crystal, symmetry, case, functional, remark, result, experiment
WFe5Pt6, "Cmmm, orthorhombic", -, DFT (r2SCAN), -, tungsten electric field gradient (Vzz) -2.08 ×10²¹ V/m²; ηQ(W) 0.61, -
chalcopyrite beryllium silicon nitride, "I-42d, tetragonal", -, DFT (r2SCAN), -, no 2.072; refractive index for light polarized along the c axis 2.081, -
osmium diantimonide, "Pnnm, orthorhombic", -, revTPSS, -, formation energy from the elements -0.02 eV atom⁻¹, "formation enthalpy -0.0767 eV/atom (powder, high-temperature direct synthesis calorimetry)"
LiHgPaCl6, "P-31c, trigonal", -, r²SCAN+rVV10, -, magnitude of the Hg quadrupole coupling constant 19.1 MHz; highest Hg NQR frequency 9.54 MHz, -
ordered GeSe0.5S0.5, "Pmc2_1, orthorhombic", H interstitial defect, DD-RSH-CAM, -, (+1/-1) defect level above the top of the valence band 0.83 eV; (+1/-1) defect level below the bottom of the conduction band 0.68 eV, -
LaCe3B24, "P4/mmm, tetragonal", -, DFT (r2SCAN), -, net magnetic moment μ 0.00 μB per atom, -
rhodium trifluoride, "Fd-3m, cubic", -, DFT (r2SCAN), -, polaron-renormalized hole effective mass 8.3 m₀, -
a-AlNbO4/single-layer WS2 interface, -, -, DFT (r2SCAN), a learned potential made the glass; this method failed its lab check, density of the dielectric 3.511 g/cm³; insulator's high-frequency relative permittivity ε∞ 3.348, -